DFT results

monoclinic InSe (space group C2/m), at 1 GPa by PBE+D3(BJ) => a-axis length 11.92 angstrom, lattice parameter b 4.128 angstrom, c lattice constant 4.354 angstrom, density 6.436 g/cm^3, average nearest-neighbor distance ⟨dNN⟩ 2.676 angstrom, d_min(Se–first shell) 2.676 angstrom [measured: InSe (phase not stated) at ambient pressure: density 5.55 g/cm³]
Zr2Fe3Ge (space group P63/mmc, No. 194), +2% uniaxial strain parallel to [0001] by GGA-PBE => a-axis length 4.993 angstrom, c lattice constant 8.355 angstrom, density 7.780 g/cm^3, average nearest-neighbor distance ⟨dNN⟩ 2.611 angstrom, d_min(Fe–first shell) 2.414 angstrom, d_max from Fe to its first coordination shell 2.991 angstrom [measured: unstrained Zr2Fe3Ge (MgZn2 type, P63/mmc): a = 5.02, c = 8.169 Å]
ordered Ti0.5Zr0.5O2 (space group Cmmm, No. 65), pressurized to 5 GPa by GGA-PBEsol => a-axis length 6.646 angstrom, lattice parameter b 6.586 angstrom, c lattice constant 3.094 angstrom, density 4.981 g/cm^3, average nearest-neighbor distance ⟨dNN⟩ 1.970 angstrom, average of the 6 shortest interatomic distances from the Zr site 2.068 angstrom [measured: Ti0.5Zr0.5O2 (orthorhombic, Pbcn) at ambient pressure: density 5.15 g/cm³ (theoretical density from unit cell)]
ZrWC2 (space group P-6m2), +2.4% biaxial strain in the (0001) plane by GGA-PBEsol => a-axis length 3.107 angstrom, c lattice constant 5.729 angstrom, density 10.37 g/cm^3, average nearest-neighbor distance ⟨dNN⟩ 2.255 angstrom, d_min(Zr–first shell) 2.383 angstrom, d_max from Zr to its first coordination shell 2.383 angstrom
Hf4Zr3N7 (space group R-3m, No. 166) by GGA-PBEsol => a-axis length 3.194 angstrom, c lattice constant 54.83 angstrom, density 11.17 g/cm^3, average nearest-neighbor distance ⟨dNN⟩ 2.242 angstrom, d_min(Hf–first shell) 2.221 angstrom, d_max from Hf to its first coordination shell 2.259 angstrom
HfTi3Si8 (space group C222), +1% biaxial strain in the (001) plane by DFT-LDA => a-axis length 8.318 angstrom, lattice parameter b 8.628 angstrom, c lattice constant 4.779 angstrom, density 5.294 g/cm^3, average nearest-neighbor distance ⟨dNN⟩ 2.537 angstrom, d_min(Si–first shell) 2.509 angstrom
ordered GaTe0.375Se0.375S0.25 (space group Cm, No. 8) by PBE+D3(BJ) => a-axis length 33.07 angstrom, lattice parameter b 3.858 angstrom, c lattice constant 6.641 angstrom, density 4.941 g/cm^3, average nearest-neighbor distance ⟨dNN⟩ 2.471 angstrom, cell angle beta (conventional cell) 99.88 °
GaAlNAs (space group P3m1, No. 156), (0001)-plane biaxial strain: +2% by GGA-PBEsol => a-axis length 3.632 angstrom, c lattice constant 5.924 angstrom, density 4.554 g/cm^3, average nearest-neighbor distance ⟨dNN⟩ 2.071 angstrom, d_min(Ga–first shell) 2.159 angstrom, d_max from Ga to its first coordination shell 2.159 angstrom
Al5NP4 (space group Imm2, No. 44) by GGA-PBE => a-axis length 3.729 angstrom, lattice parameter b 18.86 angstrom, c lattice constant 5.219 angstrom, density 2.468 g/cm^3, average nearest-neighbor distance ⟨dNN⟩ 2.198 angstrom, d_min(N–first shell) 1.933 angstrom
HfCoIr2Si4 (space group Pm, No. 6), (001)-plane biaxial strain: +1.5% by GGA-PBEsol => a-axis length 5.573 angstrom, lattice parameter b 3.727 angstrom, c lattice constant 5.666 angstrom, density 10.57 g/cm^3, average nearest-neighbor distance ⟨dNN⟩ 2.364 angstrom, d_min(Co–first shell) 2.230 angstrom
strontium manganese trioxide (space group C2221, No. 20), (001)-plane biaxial strain: +3% by GGA-PBEsol (remark: not the ground state) => a-axis length 5.600 angstrom, lattice parameter b 9.657 angstrom, c lattice constant 8.939 angstrom, density 5.237 g/cm^3, average nearest-neighbor distance ⟨dNN⟩ 2.002 angstrom, d_min(O–first shell) 1.853 angstrom [measured: SrMnO3 (4-layer polytype, C2221): a = 5.444, b = 9.421, c = 9.063 Å (powder, 100 K, combined neutron and synchrotron X-ray Rietveld refinement, on the paper's own axes)]
ZrTaC2 (space group P4/mmm, No. 123) by r²SCAN => a-axis length 3.242 angstrom, c lattice constant 4.568 angstrom, density 10.25 g/cm^3, average nearest-neighbor distance ⟨dNN⟩ 2.284 angstrom
barium dihydride (space group Pnma, No. 62) by GGA-PBEsol => a-axis length 6.632 angstrom, lattice parameter b 4.110 angstrom, c lattice constant 7.703 angstrom, density 4.408 g/cm^3, average nearest-neighbor distance ⟨dNN⟩ 2.626 angstrom [measured: a = 6.792, b = 4.168, c = 7.858 Å (diffraction, on the paper's own axes), density 4.16 g/cm³ (orthorhombic, 298 K)]
h-boron nitride (space group P63/mmc, No. 194), -2% uniaxial strain parallel to [1-100] by rev-vdW-DF2 => a-axis length 2.475 angstrom, c lattice constant 6.540 angstrom, density 2.346 g/cm^3, average nearest-neighbor distance ⟨dNN⟩ 1.428 angstrom, d_min(N–first shell) 1.428 angstrom, d_max from N to its first coordination shell 1.443 angstrom [measured: unstrained BN (hexagonal, P63/mmc): a = 2.5, c = 6.65 Å, density 2.27 g/cm³ (ceramic, sintered)]
KCr3O8 (space group C2/m), -1% uniaxial strain along [001] by GGA-PBEsol => a-axis length 8.629 angstrom, lattice parameter b 5.428 angstrom, c lattice constant 7.543 angstrom, density 3.045 g/cm^3, average nearest-neighbor distance ⟨dNN⟩ 1.758 angstrom, d_min(Cr–first shell) 1.606 angstrom [measured: KCr3O8 (C2/m): a = 8.572, b = 5.463, c = 7.623 Å (X-ray powder diffraction, on the paper's own axes)]
Co2HfSi2 (space group I4/mmm, No. 139), (001)-plane biaxial strain: +1.2% by GGA-PBEsol => a-axis length 3.733 angstrom, c lattice constant 9.428 angstrom, density 8.910 g/cm^3, average nearest-neighbor distance ⟨dNN⟩ 2.353 angstrom, d_min(Hf–first shell) 2.881 angstrom, d_max from Hf to its first coordination shell 3.007 angstrom
Hf3Ni4Ge2Si2 (space group Immm, No. 71) by GGA-PBE => a-axis length 3.865 angstrom, lattice parameter b 6.441 angstrom, c lattice constant 12.80 angstrom
Co2OF2 (space group I4/mmm, No. 139) by PBE+U => a-axis length 8.213 angstrom, c lattice constant 5.662 angstrom
NaCl-type tin antimonide, -1% uniaxial strain parallel to [111] by GGA-PBE => a-axis length 6.177 angstrom, density 6.778 g/cm^3, average nearest-neighbor distance ⟨dNN⟩ 3.088 angstrom, d_min(Sn–first shell) 3.088 angstrom, d_max from Sn to its first coordination shell 3.088 angstrom [measured: unstrained SnSb (B1, Fm-3m): density 6.94 g/cm³; unstrained SnSb (NaCl type, Fm-3m): a = 6.13 Å]
VCrSe2 (space group C2/m), -1% biaxial strain in the (001) plane by GGA-PBE => a-axis length 6.175 angstrom, lattice parameter b 3.827 angstrom, c lattice constant 6.068 angstrom, density 6.045 g/cm^3, average nearest-neighbor distance ⟨dNN⟩ 2.572 angstrom, d_min(Se–first shell) 2.561 angstrom
TiNbCo4 (space group R-3m, No. 166) by r²SCAN => a-axis length 4.686 angstrom, c lattice constant 22.95 angstrom, density 8.593 g/cm^3, average nearest-neighbor distance ⟨dNN⟩ 2.443 angstrom, d_min(Nb–first shell) 2.695 angstrom, d_max from Nb to its first coordination shell 2.945 angstrom
GaBNSb (space group Pmm2, No. 25), pressurized to 6 GPa by rev-vdW-DF2 => a-axis length 2.670 angstrom, lattice parameter b 3.004 angstrom, c lattice constant 7.482 angstrom, density 5.987 g/cm^3, average nearest-neighbor distance ⟨dNN⟩ 1.909 angstrom, d_min(Sb–first shell) 2.530 angstrom
BaSrZrSnO6 (space group F-43m, No. 216) by GGA-PBEsol => a-axis length 8.258 angstrom, density 6.261 g/cm^3, average nearest-neighbor distance ⟨dNN⟩ 2.231 angstrom
LaYNb2O8 (space group P2) by r²SCAN => a-axis length 5.198 angstrom, lattice parameter b 5.576 angstrom, c lattice constant 5.410 angstrom, density 5.767 g/cm^3, average nearest-neighbor distance ⟨dNN⟩ 1.982 angstrom, cell angle beta (conventional cell) 95.86 °
nickel diselenide (space group Pa-3, No. 205), (111)-plane biaxial strain: -3% by GGA-PBEsol => a-axis length 5.776 angstrom, density 7.485 g/cm^3, average nearest-neighbor distance ⟨dNN⟩ 2.370 angstrom, d_min(Se–first shell) 2.348 angstrom, d_max from Se to its first coordination shell 2.627 angstrom, lattice strain Δd/d0 of the (111) planes 2.906 % [measured: unstrained NiSe2 (Pa-3): density 6.7948 g/cm³ (300 K); unstrained NiSe2 (pyrite, Pa-3): a = 5.96 Å]
KMgSb (space group P4/nmm, No. 129) by DFT-LDA => a-axis length 4.720 angstrom, c lattice constant 8.055 angstrom, density 3.426 g/cm^3, average nearest-neighbor distance ⟨dNN⟩ 3.102 angstrom, d_min(Mg–first shell) 2.884 angstrom, d_max from Mg to its first coordination shell 2.884 angstrom [measured: a = 4.812, c = 8.202 Å (diffraction)]
In2GaP3 (space group I-4m2, No. 119), (001)-plane biaxial strain: -1% by GGA-PBEsol => a-axis length 4.005 angstrom, c lattice constant 17.44 angstrom, density 4.658 g/cm^3, average nearest-neighbor distance ⟨dNN⟩ 2.451 angstrom, d_min(In–first shell) 2.517 angstrom, d_max from In to its first coordination shell 2.525 angstrom
ordered Cd0.5Zn0.5O (space group Cm, No. 8) by r²SCAN => a-axis length 12.50 angstrom, lattice parameter b 3.401 angstrom, c lattice constant 8.179 angstrom, density 6.210 g/cm^3, average nearest-neighbor distance ⟨dNN⟩ 2.027 angstrom, cell angle beta (conventional cell) 104.4 °
InPS4 (space group I-4, No. 82), -3% uniaxial strain parallel to [001] by GGA-PBEsol => a-axis length 5.722 angstrom, c lattice constant 8.688 angstrom, density 3.200 g/cm^3, average nearest-neighbor distance ⟨dNN⟩ 2.128 angstrom, d_min(P–first shell) 2.055 angstrom, d_max from P to its first coordination shell 2.055 angstrom [measured: unstrained InPS4 (tetragonal, I-4): a = 5.6 Å, density 3.16 g/cm³]
NbMoReWS8 (space group Pmm2, No. 25), (010)-plane biaxial strain: -1% by r2SCAN+D3(BJ) => a-axis length 3.204 angstrom, lattice parameter b 11.98 angstrom, c lattice constant 5.492 angstrom, density 6.420 g/cm^3, average nearest-neighbor distance ⟨dNN⟩ 2.396 angstrom, d_min(W–first shell) 2.406 angstrom
WS2, sheet by r²SCAN => a-axis length 3.182 angstrom, average nearest-neighbor distance ⟨dNN⟩ 2.410 angstrom, vertical height h between the lowest and highest atoms 3.119 angstrom, d_min(W–first shell) 2.410 angstrom, d_max from W to its first coordination shell 2.410 angstrom
Gd4Ir7Ga6 (space group Im-3m, No. 229) by PBE+U => a-axis length 8.476 angstrom